Calculated properties

Q: What does GGA-PBEsol give for CoNiAl₂ (Fm3̄m)?
A: The calculated band gap is 0.00 eV.

Task: estimate the HSE06@PBE result for MoO₂Br₂ (molybdenum dioxydibromide) (Cc).
Answer: calculated band gap 2.31 eV

Q: What does r²SCAN give for ordered Ba₀.₅Ca₀.₅F₂ (P4/mmm) (on the lattice of BaSrF4)?
A: The calculated band gap is 6.60 eV.

Q: What does GGA-PBEsol give for Co₂TiAl₄ (Cm) (-0.75% uniaxial strain along [001])?
A: The calculated band gap is 0.00 eV.

Q: What does HSEsol give for double perovskite caesium silver indium bromide (Fm3̄m)?
A: The calculated band gap is 1.21 eV.
In the lab, it shows an optical gap of 2.36 eV (powder, diffuse reflectance).

Q: What does GW (G₀W₀@PBEsol) give for ScGaN2 (P3m1)?
A: The calculated band gap is 3.12 eV.

Q: What does GGA-PBE give for Pb3HfTi2Se9 (Cmmm)?
A: The calculated band gap is 0.00 eV.

Q: What does r²SCAN give for Sc₄O₃S₃ (P2/m)?
A: The calculated band gap is 0.44 eV.

Task: estimate the GGA-PBE result for SrAl2Si2 (P-3m1) (+1.5% biaxial strain in the (0001) plane).
Answer: calculated band gap 0.00 eV

Q: What does HSE06@PBE give for Sb₂AsPO₁₀ (C2) (+1.5% uniaxial strain along [001])?
A: The calculated band gap is 3.66 eV.

Q: What does GGA-PBEsol give for IrNiSi₂ (P4mm)?
A: The calculated band gap is 0.00 eV.

Q: What does GGA-PBEsol give for SrCoSeO₂ (P4/mmm)?
A: The calculated band gap is 0.00 eV.

Q: What does mBJ give for ordered Si₀.₅Ge₀.₅ (Pmma) (-2.4% uniaxial strain along [001], other dimensions held)?
A: The calculated band gap is 0.91 eV.
Experimentally, Si0.5Ge0.5 (alloy, amorphous) has an optical gap of 1.43 eV (film, hydrogenated a-Si,Ge:H, about 50 at.% Ge, magnetron sputtered, Tauc plot).

Q: What does LDA give for GeSi3 (R3m) (+2% biaxial strain in the (0001) plane)?
A: The calculated band gap is 0.38 eV.

Task: estimate the GGA-PBE result for TiPdZn₂ (P4/mmm).
Answer: calculated band gap 0.00 eV

Q: What does GW (G₀W₀@LDA) give for InAlSb2 (P-4m2) (+0.8% uniaxial strain along [001])?
A: The calculated band gap is 1.01 eV.